Simulation summary

formula, symmetry, system, functional, remark, result, lab value
In2AlP3, I-4m2, -, ensemble Monte Carlo (on r2SCAN's valleys corrected by HSE06), -, "600 K electron velocity roll-off from the peak field Ep to 2E_p 8 %; peak drift velocity vp of electrons at 600 K 0.728 10⁷ cm/s; field E at which electron vd reaches 90% of v_max at 600 K 43 kV/cm; μe along the field (Monte Carlo, 600 K) 400 cm²/(V s); average electron energy at 100 kV/cm and 600 K 0.333 eV; mean electron velocity over the first 50 nm of travel (E = 100 kV/cm, T = 600 K) 0.96 10⁷ cm/s", -
ScAlO3, R-3, -, DD-RSH-CAM, -, calculated energy by which the lowest direct gap exceeds the band gap with the DD-RSH-CAM functional 0.12 eV, -
Li4Ni3Ti3Nb2O16, Cm, -, r2SCAN+U, -, bulk elastic modulus 137 GPa, -
Fe3Co5, P4/mmm, "double counting: fixed, bands: r2scan, kelvin: 600", r2SCAN+DMFT at 600 K with a fixed double counting, -, DMFT power factor in the paramagnetic state at 600 K 0.0 μW/(cm K²), -
NaSn4Se8, R-3m, -, r2SCAN+rVV10, -, calculated E_gap 0.00 eV, -
Bi3MgO6, R-3, -, r2SCAN+rVV10, -, crystal density 8.30 g cm⁻³; energy relative to competing phases 114 meV per atom; cohesive energy Ec 4.18 eV per atom; N(EF) 0.32 per eV per atom, -
BaBiO(BO3), Pnma, -, DFT-r2SCAN, -, calculated Kane energy parameter of the lowest vertical band-to-band transition 0.22 eV, -
SrBi2Te4, R-3m, "temperature: 600, bands: hse06, carriers: electrons, doping: 19", "AMSET without the carriers' screening of phonons (r2SCAN's bands fitted to HSE06's, without spin-orbit coupling)", -, n-type carrier mobility at 600 K computed with AMSET 59 cm²/(V s); second-best-axis μn at 600 K computed with AMSET 78 cm²/(V s); polar optical phonon (POP) fraction of intrinsic electron scattering at 600 K 96 %; Fröhlich scattering rate for electrons in the pristine material at 600 K 116.8 per ps; electron drift mobility μ computed using AMSET at a carrier density of 10¹⁹ cm⁻³ and 600 K 50 cm²/(V s); n-type electrical conductivity from AMSET at a carrier density of 10¹⁹ cm⁻³ and T = 600 K 80 S/cm, -
Fe3GeTe2, P63/mmc, -, DFT-r2SCAN, the magnetic order is undecided, maximum atomic magnetic moment μ_max 2.80 μB; net magnetization 0.68 T; absolute value of the spin polarization at EF 28 %; min(E_non-FM) − EFM 4 meV per magnetic atom, "ordered moment = 1.625 μB (for Fe, saturation moment per Fe at 0 K), saturation moment per atom = 0.7391 μB (2 K, vibrating-sample magnetometry)"
LiCaBi, Pnma, -, DFT-r2SCAN, -, cell volume per atom 26.0 Å³/atom, -
Sr2Sn, Pnma, -, r2SCAN+rVV10, -, crystal density 4.33 g cm⁻³; energy relative to competing phases -68 meV per atom; cohesive energy Ec 3.22 eV per atom, "density = 4.29 g/cm³ (NiSiTi type, X-ray diffraction)"
ordered Mg0.25Cd0.5Zn0.25Te, I-4, -, r2SCAN+rVV10, -, heat of formation -0.64 eV per atom, -
BiNi2O4, Fd-3m, -, DFT-r2SCAN, the magnetic order is undecided, net magnetization 0.44 μB per atom, -
AlGeTe3, P-31m, "temperature: 300, mass of: Al, mass: 115.0", "Boltzmann equation in r2SCAN+rVV10, with Al's mass set to 115", -, "off-diagonal share of the phonon thermal conductivity at 300 K from r2SCAN Boltzmann transport with one atomic species assigned a different mass 3.41 %; r2SCAN BTE 4ph share of heat-carrying phonon scattering at T = 300 K with mass substitution on one element 5.3 %; mean free path above which phonons carry half of the heat at 300 K (Boltzmann transport equation, r²SCAN, altered mass for one element) 49.1 nm; lattice thermal conductivity along the a axis at 300 K from the Boltzmann transport equation in r2SCAN with the atomic mass of one element changed 3.84 W m-1 K-1; b-direction κph at 300 K from the Peierls–Boltzmann equation at the r²SCAN level, with one element assigned a different atomic mass 3.84 W m-1 K-1; lattice thermal conductivity along the c axis at 300 K (BTE, r2SCAN, one element's mass modified) 0.92 W m-1 K-1", -
trirutile Cr2TeO6, -, -, DFT-r2SCAN, -, crystal density 5.81 g cm⁻³; energy relative to competing phases -77 meV per atom; cohesive energy Ec 4.81 eV per atom, -
CdAlSbS, Cc, -, r2SCAN+rVV10, -, crystal density 4.60 g cm⁻³; energy relative to competing phases 66 meV per atom; cohesive energy Ec 3.25 eV per atom, -